When CaZn(SCN)$_4$ in I$\bar{4}$ (wavelength: 1064) is calculated with crystal optics for second-harmonic generation (r2SCAN's bands, shifted to HSE06's gap), the walk-off of the best phase-matched direction at 1064 nm is 5.7 degrees, the birefringence at 1064 nm is 0.375 and the shortest phase-matched harmonic is 278 nm.
When Rb$_2$NiF$_6$ in Fm$\bar{3}$m is calculated with r2SCAN+rVV10 with independent particles and r2SCAN+rVV10's gap, the electronic permittivity by independent particles is 2.90 and the spread of the onset of absorption between polarisations is 0.00 eV.
When CaLu$_2$O$_4$ in Pnma is calculated with r2SCAN meta-GGA (remark: without LO-TO splitting), the top optical phonon is 664 cm-1.
When RbGeBrF$_3$ in P1 is calculated with r2SCAN meta-GGA, the theoretical band gap is 3.91 eV.
We ran r2SCAN meta-GGA on O3-NaScO$_2$ in R$\bar{3}$m and found that its mean electron mass is 1.23 m_e.
As measured, Ba5Nb4O15 (P-3m1) has a volume of 14.28 Å³/atom (298 K, diffraction). We ran r2SCAN meta-GGA on hexagonal perovskite Ba$_5$Nb$_4$O$_{15}$ and found that its volume is 14.4 Å³/atom.
When KPbHS2 in R3m is calculated with r2SCAN+rVV10, the net moment is 0.00 μB/atom.
When KNaMgGeO$_4$ in I$\bar{4}$ is calculated with GGA-PBEsol, the energy of formation is -2.05 eV/atom.
When Ag$_2$Te$_3$ in C2 is calculated with r2SCAN+rVV10, the lowest optical vibration at Γ is 44 cm⁻¹ and the highest vibration at Γ, with the longitudinal shift is 162 cm⁻¹.
When Ca$_3$Cu$_2$N$_3$ in I4/mmm is calculated with linear response in PBEsol, the electron-phonon coupling λ is 0.16.
When CICl$_3$ in R3m is calculated with r2SCAN+D4, the net moment is 0.00 μB/atom.
We ran r2SCAN+rVV10, from the optical spectrum on Y$_4$Ga$_2$Te$_3$ in P$\bar{3}$m1 and found that its plasma energy of the free electrons is 3.41 eV.
When GeAsTe$_2$I in P3m1 is calculated with r2SCAN+rVV10, the energy of formation is -0.08 eV/atom.
When CaPb$_2$F$_6$ in Immm is calculated with PBEsol, of the electrons alone, the refractive index is 1.754 and the birefringence is 0.013.
When LaBi3 in Pm-3m is calculated with r2SCAN+rVV10, the energy of formation is -0.64 eV/atom.
We ran r2SCAN+rVV10 on BaHf$_2$SnO$_6$ in R3m and found that its density-of-states mass of the electrons is 1.86 mₑ, its electron mass in the lightest direction is 0.82 mₑ, its electron mass in the heaviest direction is 0.82 mₑ, its electrons' distance to the next band at their edge is 0.00 eV, its density-of-states mass of the holes is 8.03 mₑ and its hole mass in the lightest direction is 1.15 mₑ.